At the GGA-PBEsol level, the titanium carbide Ti4C in Pm-3m shows a volume of 14.6 Å³/atom.

According to PET-OMAD-S+D3(BJ) (machine-learned potential), inverse spinel In2MgO4 in Imma has a volume of 12.4 Å³/atom.

At the HSE level, Ga5NAs4 in R3m shows a volume of 20.5 Å³/atom.

At the r²SCAN level, the lead cadmium tin selenide PbCdSn2Se4 in C2/m shows a volume of 27.0 Å³/atom.

According to GAM, CdHg2ZnTe4 in P-4m2 (+2% biaxial strain in the (110) plane) has a volume of 37.8 Å³/atom.

According to N12, B4PBiSb2 in R3m has a volume of 16.7 Å³/atom.

According to SOGGA, Ti2Te in P63/mmc has a volume of 19.2 Å³/atom.

According to MACE-MPA-0 (machine-learned potential), Mg4Hg2SeTe5 in P3m1 has a volume of 34.5 Å³/atom.

According to GGA-PBEsol, CaZrN2 in R-3m has a volume of 13.0 Å³/atom.

According to BEEF-vdW, monoclinic HfO2 has a volume of 11.7 Å³/atom. When it is measured, the volume is 11.53 Å³/atom (diffraction).

At the GGA-PBEsol level, the magnesium phosphide MgP2 in I4122 shows a volume of 21.1 Å³/atom.

At the LDA level, the vanadium platinum silicide VPtSi in Pnma (remark: not the ground state; doubtful) shows a volume of 13.5 Å³/atom.

At the LDA level, PdAgZn in I4mm shows a volume of 14.2 Å³/atom.

According to GAM, ScInAl2N4 in R3m (+1% biaxial strain in the (0001) plane) has a volume of 10.6 Å³/atom.

At the MACE-MPA-0+D3(BJ) (machine-learned potential) level, TeO2 in P42/mbc shows a volume of 16.8 Å³/atom. Experimentally, TeO2 (P41212) has a volume of 14.70 Å³/atom (diffraction).

At the AM05 level, Sc2Ga intermetallic in I4/mmm shows a volume of 20.2 Å³/atom.

According to PET-MAD-S 1.6 (machine-learned potential), the indium gallium antimonide In5GaSb6 in P-4m2 has a volume of 33.9 Å³/atom.

At the N12 level, SnSiO4 in Cmmm shows a volume of 9.7 Å³/atom.

At the HSE level, the vanadium gallium carbide V2GaC in R3m shows a volume of 11.5 Å³/atom.

At the HSE06+D3 level, I2Br in C2 (+3% uniaxial strain along [010]) (remark: doubtful: it relaxed to a cell whose proportions differ from the given one's by over 8%) shows a volume of 45.9 Å³/atom.

At the GFN1-xTB (tight binding) level, Ga2In2As3Sb in P3m1 (pressurized to 1.5 GPa) shows a volume of 25.9 Å³/atom.

According to r²SCAN, Sc3Zn2In intermetallic in P4/mmm has a volume of 19.7 Å³/atom.

At the HSE level, WMoIrCo intermetallic in Pmmm shows a volume of 13.7 Å³/atom.

At the rMS-RPBEl level, Mg3BN3 in P4/mmm (+1.5% equibiaxial strain in (001)) shows a volume of 11.3 Å³/atom. Measurements on unstrained Mg3BN3 (P63/mmc) find a volume of 12.46 Å³/atom (diffraction).

At the BEEF-vdW level, SnAg2MgSSe3 in Cm shows a volume of 27.9 Å³/atom.

At the r²SCAN level, the zinc telluride ZnTe in P6422 (+1.5% uniaxial strain parallel to [0001]) shows a volume of 26.1 Å³/atom. In the lab, unstrained ZnTe (F-43m) shows a volume of 28.08 Å³/atom (diffraction).

According to GGA-PBEsol, Na4Br3I in I-42m has a volume of 36.9 Å³/atom.

According to PET-OMAD-S (machine-learned potential), the zirconium aluminum gallium carbide Zr6Al2GaC3 in C2/m (-2% equibiaxial strain in (001)) has a volume of 16.3 Å³/atom.

At the HSE level, D03 AlCu3 (+1.5% uniaxial strain parallel to [111]) shows a volume of 12.6 Å³/atom.

At the r²SCAN level, CdHgS2 in R3m (at 4.5 GPa) shows a volume of 24.1 Å³/atom.

According to LDA, the rubidium thallium iodide Rb2TlI3 in Immm (+1.5% equibiaxial strain in (001)) has a volume of 43.3 Å³/atom.

At the LDA level, Ge2As2Te5 in P-3m1 shows a volume of 26.4 Å³/atom.